Q: What does MACE-MPA-0 (machine-learned potential) give for the titanium zirconium carbide Ti3ZrC3 (Cmcm) (with the lattice vectors of Ti3VC3)?
A: The K0 is 312 GPa.

Q: What does PBEsol give for the nickel cobalt silicide NiCoSi (P4/nmm)?
A: The formation energy per atom is -0.43 eV atom⁻¹.

Task: estimate the r2SCAN result for NiAgB2F8 (P-3m1).
Answer: average DOS within approximately ±0.4 eV of the Fermi level 0.300 states/eV per atom, spin polarization near the Fermi level -77.13 % and largest local spin magnetic moment μ_spin 1.233 Bohr magnetons

Task: estimate the r2SCAN result for the lutetium scandium oxide Lu3ScO6 (R-3).
Answer: formation energy per atom -3.89 eV atom⁻¹

Q: What does evGW0@r2SCAN give for the strontium indium gallium oxide SrInGaO4 (Imma) (with the lattice vectors of BaInGaO4)?
A: The calculated min. direct gap is 3.226 eV.

Q: What does r2SCAN give for CsRbAgBi (P21/m)?
A: The calculated VBM–CBM gap is 1.16 eV.

Task: estimate the rVV10 result for carbon disulfide (CS2) (P4_2/mnm) (at 1.5 GPa) (remark: without LO-TO splitting).
Answer: highest phonon wavenumber at q = 0 (without LO–TO splitting) 1479 cm^-1
In the lab, CS2 (Cmce) at ambient pressure shows a highest zone-centre phonon of 1530 cm⁻¹ (ATR infrared).

Q: What does PET-OMat-S (machine-learned potential) give for the magnesium zinc oxide MgZn2O3 (I-4m2) ((110) plane strained biaxially by +1%)?
A: The V/N is 12.4 Å³ per atom.

Q: What does HSE12 give for C14H8Se2 (P2_1/c) (with the lattice vectors of C14H8S2)?
A: The calculated VBM–CBM gap is 3.26 eV.

Task: estimate the r2SCAN result for Hf2CrMn (Fm-3m).
Answer: average DOS within approximately ±0.2 eV of the Fermi level 0.574 states/eV per atom, ⟨vF⟩ 3.538 10⁵ m/s, spin polarization near the Fermi level -72.78 %, VRH shear modulus G 66.47 GPa, E_Hill 170.8 GPa and elastic stiffness constant C11 233.5 GPa

Task: estimate the HSEsol result for Pt2Ni3Pb4 (P3m1) (at 6 GPa).
Answer: V/N 17.5 Å³ per atom

Q: What does PBEsol give for intermetallic MnCu2 (Immm) (remark: without LO-TO splitting)?
A: The highest phonon wavenumber at q = 0 (without LO–TO splitting) is 253 cm^-1.

Q: What does r2SCAN give for hexagonal lanthanum oxysulfide (P-3m1) ((0001) plane strained biaxially by +1.5%)?
A: The lattice parameter a is 4.115 Å, the c lattice constant is 6.866 Å, the mass per unit volume is 5.638 g/cm3, the average nearest-neighbor distance is 2.518 Å, the minimum distance from O to its nearest neighbors is 2.382 Å and the d_max from O to its first coordination shell is 2.457 Å.
Measurements on unstrained La2O2S (Ce2O2S type, P-3m1) find a = 4.04, c = 6.89 Å. Measurements on unstrained La2O2S (hexagonal, P-3m1) find a density of 5.81 g/cm³.

Task: estimate the r2SCAN result for the indium aluminum antimonide In3AlSb4 (Cm).
Answer: V/N 33.7 Å³ per atom

Q: What does r2SCAN give for the nickel vanadium oxide NiVO4 (P2/c) (at 6 GPa)?
A: The calculated VBM–CBM gap is 0.00 eV.

Task: estimate the PET-OMat-S (machine-learned potential) result for Cu2GeP2 (I-42d).
Answer: formation energy per atom 0.00 eV atom⁻¹

Q: What does LDA+SOC give for FeO4 (I-42m)?
A: The calculated min. direct gap is 1.131 eV.

Q: What does r2SCAN give for the tungsten arsenide WAs4 (C2/c)?
A: The V/N is 19.8 Å³ per atom.

Task: estimate the SevenNet-0 (machine-learned potential) result for intermetallic TiMo2Ru3 (P-6m2).
Answer: V/N 15.0 Å³ per atom

Task: estimate the rev-vdW-DF2 result for W3MoSe4Te4 (Pm).
Answer: V/N 24.1 Å³ per atom

Task: estimate the HSE06 result for intermetallic PdAl3Bi3 (I4mm) (with the lattice vectors of PdIn3Bi3) (remark: doubtful: a control may not isolate what it is meant to, or may not be quite as described).
Answer: average DOS within approximately ±0.2 eV of the Fermi level 0.442 states/eV per atom

Task: estimate the HSE06 result for intermetallic ScRuSn5 (P4/mmm).
Answer: calculated VBM–CBM gap 0.00 eV

Task: estimate the PBEsol result for the barium lithium arsenide BaLi4As2 (R-3m).
Answer: effective mass of electrons 0.39 m_e

Q: What does rVV10 give for C48H20Cl4 (P-1) (at 2 GPa)?
A: The V/N is 9.3 Å³ per atom.
Experiment gives C48H20Cl4 (P-1) at ambient pressure a volume of 10.75 Å³/atom (200 K, diffraction).